Simulation summary

At the DFT (PBEsol) level, GaO7ScSi2 in C2 shows a mean atomic volume of 10.9 Å^3/atom. At the PET-OMat-S (machine-learned potential) level, BiO3Ti in Pm-3m shows a mean atomic volume of 12.5 Å^3/atom. According to GFN1-xTB (tight binding), zinc blende indium arsenide in F-43m has a mean atomic volume of 28.2 Å^3/atom. Experiment gives InAs (F-43m) a volume of 27.79 Å³/atom (diffraction). According to non-SCC DFTB (tight binding), silica in C2/c ((010) in-plane biaxial strain of +0.8%) has a mean atomic volume of 14.2 Å^3/atom. As measured, unstrained SiO2 (C2/c) has a volume of 17.22 Å³/atom (diffraction). At the rigid-ion Morse (force field) level, rhombohedral barium titanate (remark: doubtful) shows a mean atomic volume of 12.8 Å^3/atom. In experiments on it, the volume is 12.84 Å³/atom (diffraction). At the GFN1-xTB (tight binding) level, MoNbSSe3 in P3m1 ((0001) in-plane biaxial strain of -3%) (remark: doubtful: it relaxed to a cell whose proportions differ from the given one's by over 8%) shows a mean atomic volume of 17.3 Å^3/atom. According to DFT (PBE), ordered Rb0.5Li0.5TaO3 in Amm2 ((001) in-plane biaxial strain of -1%) has a mean atomic volume of 13.0 Å^3/atom. At the PET-OMat-S (machine-learned potential) level, LuNSc3 in Pm-3m shows a mean atomic volume of 19.9 Å^3/atom. At the SCAN level, niobium arsenide in I41md ((110) in-plane biaxial strain of +2%) shows a mean atomic volume of 18.0 Å^3/atom. Experiment gives unstrained NbAs (I41md) a volume of 17.39 Å³/atom (diffraction). According to DFT (LDA), NbSbTe4 in Cmmm has a mean atomic volume of 31.8 Å^3/atom. According to DFT (PBEsol), GeO6SiTi in P2 ((001) in-plane biaxial strain of -2%) has a mean atomic volume of 16.4 Å^3/atom. At the optB88-vdW level, copper gallium telluride in R3m shows a mean atomic volume of 25.0 Å^3/atom. At the DFT (r2SCAN) level, ordered Ge0.4Si0.6 in Imm2 shows a mean atomic volume of 21.1 Å^3/atom. According to DFT (PBEsol), In2NiO4 in Fd-3m has a mean atomic volume of 12.6 Å^3/atom. At the DFT (PBEsol) level, CdNi2O4 in Fd-3m ((110) in-plane biaxial strain of -1.5%) shows a mean atomic volume of 10.6 Å^3/atom. According to DFT (PBEsol), Ge6Si5Sn in Pmm2 (uniaxially strained by -1% along [100]) has a mean atomic volume of 22.1 Å^3/atom.